tetragonal ordered Hf₀.₅Zr₀.₅S₂ (space group I4̄m2) by DFT (PBE) (remark: without LO-TO splitting) → highest zone-center phonon frequency 319 cm⁻¹
hexagonal Al1 Ca1 Ge1 (space group P6̄m2) by DFT (r2SCAN) (remark: without LO-TO splitting) → highest zone-center phonon frequency 380 cm⁻¹
rock-salt InSb (space group Fm-3m) by DFT (PBEsol) → volume 27.4 Å³ per atom [observed: InSb (F-43m): volume 33.85 Å³/atom (diffraction)]
orthorhombic Co2 Ni2 Si5 Ti3 (space group Pmm2), +2% biaxial strain in the (001) plane by DFT (PBE) → volume 14.5 Å³ per atom
CePbAl2O6 (space group R32), -3.6% biaxial strain in the (0001) plane by DFT (PBE) → lattice constant a 5.208 Å, lattice constant c 13.42 Å, density 7.856 g/cm³, mean distance to the nearest neighbour 1.978 Å, shortest distance from Ce to its first shell of neighbours 2.258 Å, longest distance from Ce to its first shell of neighbours 2.258 Å
phenacite-type Ge₃N₄, +1% uniaxial strain along [0001] by DFT (PBE) (remark: doubtful) → hole mass (harmonic mean over directions) 1.782 m_e
tetragonal ordered Hf₀.₅Ti₀.₅O₂ (space group P4̄m2) by DFT (PBE) → volume 10.7 Å³ per atom
orthorhombic Si4 Ti1 V1 (space group F222), -2% biaxial strain in the (100) plane by DFT (r2SCAN) → volume 12.8 Å³ per atom
trigonal Mg2 O3 Zn1 (space group P3̄m1), +2% biaxial strain in the (0001) plane by revTPSS → volume 9.8 Å³ per atom
trigonal ordered In₀.₂₅Ga₀.₇₅N (space group P3m1), -1% uniaxial strain along [0001] by HSE06@PBE → theoretical smallest direct gap 1.931 eV [observed: In0.25Ga0.75N (alloy, P63mc): band gap 2.55 eV (film, 105 nm, 295 K, optical transmission)]
Mo1 Pt1 Te4, isolated sheet by BLYP → net magnetic moment 0.11 μB per atom
orthorhombic ordered In₀.₇₅Ga₀.₂₅Te₀.₈₇₅S₀.₁₂₅ (space group Amm2), -2% uniaxial strain along [100] by DFT (PBE) → volume 31.4 Å³ per atom